First-principles data

compound, space group, system, theory, result, experimental value
tetragonal As₂AuBa₄Cu, "P4/nmm, tetragonal", 2/2 superlattice, PBEsol, atomic volume 30 Å^3/atom, -
orthorhombic Mo₂NiPt, "Pmm2, orthorhombic", 1/1 superlattice, SevenNet-0 (machine-learned potential), atomic volume 15 Å^3/atom, -
Ru4SiGe, Pmc21, 1 + 1 superlattice, r²SCAN+D3(BJ), enthalpy of formation -0.3 eV per atom, -
tetragonal AuPdPtZn, "P4/mmm, tetragonal", 1/1 superlattice, PET-MAD-S 1.6 (machine-learned potential), elastic modulus C44 88.51 GPa; Poisson's ratio (Voigt–Reuss–Hill average) 0.334; polycrystalline longitudinal sound velocity 3.923 km s⁻¹; vt (polycrystal) 1.960 km s⁻¹; Debye temperature ΘD from the average sound velocity 263.8 K, -
cubic IrPb₂, "Fm3̄m, cubic", -, r2SCAN, theoretical density 13.77 g/cm^3; avg. NN distance rNN 2.875 angstrom; lattice parameter a 6.640 angstrom; average distance d_avg from Pb to the 4 nearest atoms 2.875 angstrom, -
tetragonal Ag₂GaInPt₄, "P4/mmm, tetragonal", 2/2 superlattice, PBEsol, atomic volume 16 Å^3/atom, -
monoclinic AsHf₂PV₄, "C2/m, monoclinic", 2/2 superlattice, PET-MAD-S 1.6 (machine-learned potential), enthalpy of formation -0.7 eV per atom, -
MoW, P4/nmm, 4 + 4 superlattice, TPSS, DOS within ~0.4 eV of EF 0.577 states/eV per atom, -
hexagonal Ir₆NbW, "P6̄m2, hexagonal", 1/1 superlattice, mTASK, DOS within ~0.4 eV of EF 0.423 states/eV per atom, -
NbAu4Ag, P4/mmm, -, PET-MAD-S 1.6 (machine-learned potential), polycrystalline shear modulus in the Voigt-Reuss-Hill approximation 34.45 GPa; Young's modulus (Voigt–Reuss–Hill average) 94.81 GPa; elastic modulus C11 186.3 GPa; elastic modulus C12 103.0 GPa; elastic modulus C13 103.3 GPa; elastic modulus C33 158.7 GPa, -
tetragonal AlGaGeLaZn, "P4mm, tetragonal", 1/1 superlattice, LDA, DOS within ~0.4 eV of EF 0.455 states/eV per atom, -
InBr, Fm-3m, -, r2SCAN, calculated band gap 1.1 eV, "InBr (Cmcm): band gap 2.13 eV (single crystal, 2 K, wavelength-modulated absorption)"